{"compound": "NbWMoSi6", "space_group": "Fmm2", "system": "+1.6% biaxial strain parallel to (001), zero out-of-plane strain", "method": "DFT-LDA", "theoretical energy band gap [eV]": 0.00}
{"compound": "cadmium pyrotantalate", "space_group": "Fd-3m", "method": "MACE-MPA-0 (machine-learned potential)", "average volume per atom [Å³ per atom]": 13.3, "experiment": "volume = 12.71 Å³/atom (diffraction)"}
{"compound": "anatase-type stannic oxide", "method": "HSE", "theoretical energy band gap [eV]": 2.87, "experiment": "SnO2 (phase not stated): band gap = 3.5 eV (approximate value, undoped n-type)"}
{"compound": "Ta3CrC2", "space_group": "P63/mmc", "method": "MACE-MPA-0 (machine-learned potential)", "average volume per atom [Å³ per atom]": 13.0}
{"compound": "Cu2ScGaO4", "space_group": "P-3m1", "method": "DFT-LDA", "CBM effective mass [m_e]": 0.47}
{"compound": "In3GaP4", "space_group": "I422", "method": "GGA-PBE", "D(E) averaged from about 0.2 eV below to about 0.2 eV above E_F [states/eV per atom]": 0.533}
{"compound": "In2ScSbSe2Te4", "system": "two-dimensional structure", "method": "HSE", "remark": "doubtful", "electron affinity χ [eV]": 5.12}
{"compound": "Sn2GeSiO8", "space_group": "P2/m", "method": "GGA-PBEsol", "average volume per atom [Å³ per atom]": 10.4}
{"compound": "SiC", "space_group": "P3m1", "system": "+1.5% biaxial strain in the (0001) plane, other dimensions held", "method": "EDIP (force field)", "energy relative to the unstrained structure [meV per atom]": 8.163, "average in-plane stress (tensile positive) [GPa]": 8.251}
{"compound": "anatase hafnia", "space_group": "I41/amd", "method": "HSE06@PBE", "theoretical E_g^dir [eV]": 6.572, "experiment": "HfO2 (monoclinic, P21/c): smallest direct gap = 5.61 eV (powder, 300 K, diffuse reflectance)"}
{"compound": "Hg6S3Te2Se", "space_group": "P31m", "method": "revPBE+D3", "formation enthalpy [eV per atom]": -0.28}
{"compound": "LiSi2", "space_group": "P-3m1", "method": "WC", "D(E) averaged from about 0.2 eV below to about 0.2 eV above E_F [states/eV per atom]": 0.391, "average Fermi velocity [10⁵ m/s]": 5.593}
{"compound": "Pd8PI", "space_group": "P-4", "method": "PET-MAD-S 1.6 (machine-learned potential)", "Voigt–Reuss–Hill shear modulus [GPa]": 32.35, "E_VRH [GPa]": 89.05, "C11 [GPa]": 166.0, "C12 [GPa]": 114.1, "C13 [GPa]": 100.5, "C33 [GPa]": 132.7}
{"compound": "elpasolite (dipotassium sodium hexafluoroaluminate)", "system": "ε_biax = +2% in the (110) plane", "method": "GGA-PBEsol", "average volume per atom [Å³ per atom]": 13.7, "experiment": "unstrained K2NaAlF6 (Fm-3m): volume = 13.36 Å³/atom (diffraction)"}
{"compound": "Cd2Mg6S5Se3", "space_group": "P3m1", "system": "+3% biaxial strain parallel to (0001), zero out-of-plane strain", "method": "PBE+D3(BJ)", "hole effective mass (harmonic mean over directions) [m_e]": 0.461}
{"compound": "Re2Te3S", "system": "two-dimensional structure", "method": "DFT-LDA", "remark": "doubtful: it includes the strain energy of another functional's geometry", "formation enthalpy [eV per atom]": 0.05}
{"compound": "Sc4GaN5", "space_group": "R-3m", "method": "rSCAN", "theoretical E_g^dir [eV]": 1.723}
{"compound": "HfGeO4", "space_group": "Cmmm", "method": "GGA-PBE", "theoretical E_g^dir [eV]": 1.505}
{"compound": "chalcopyrite magnesium silicon nitride", "space_group": "I-42d", "system": "ε_biax = -2.4% in the (001) plane", "method": "GGA-PBEsol", "average volume per atom [Å³ per atom]": 10.5}
{"compound": "Lu2PN", "space_group": "P4/mmm", "method": "optB88-vdW", "D(E) averaged from about 0.2 eV below to about 0.2 eV above E_F [states/eV per atom]": 0.070}
{"compound": "beta-silicon nitride", "system": "ε_biax = -2% in the (10-10) plane", "method": "GGA-PBE", "CBM effective mass [m_e]": 0.67, "experiment": "Si3N4 (amorphous): electron mass = 0.5 m_e (film, approximate value)"}
{"compound": "Zn6S3Te2Se", "space_group": "P31m", "method": "GGA-PBEsol", "remark": "doubtful: it includes the strain energy of another functional's geometry", "formation enthalpy [eV per atom]": -0.58}
{"compound": "beta-quartz beryllium fluoride", "method": "PET-MAD-S 1.6 (machine-learned potential)", "formation enthalpy [eV per atom]": -3.52, "experiment": "BeF2 (quartz type, P3121): formation enthalpy = -1026.8 kJ/mol (298 K)"}
{"compound": "Ba3ZrTi2O9", "space_group": "Amm2", "system": "ε_biax = +1% in the (001) plane", "method": "rigid-ion Morse (force field)", "remark": "doubtful", "average volume per atom [Å³ per atom]": 13.7}